Computed values

- cubic Y2O3 [Ia-3]: LAK bulk modulus 145 GPa [expt.: bulk modulus = 148.9 GPa (polycrystal, 99.7% dense, ultrasonic)]
- alpha-Tb: r2SCAN meta-GGA (remark: 4f moments left out) spin moment of Tb 0.23 μB [expt.: ordered moment = 9.5 μB (hcp, for Tb, neutron diffraction)]
- spinel CdCr2Se4 [Fd-3m, #227]: optB88-vdW bulk modulus 69 GPa [expt.: bulk modulus = 81 GPa (powder, 300 K, synchrotron XRD in helium)]
- rocksalt RbBr [Fm-3m, #225]: DFT (PBEsol) lattice constant a 6.845 Å [expt.: a = 6.854 Å (298 K)]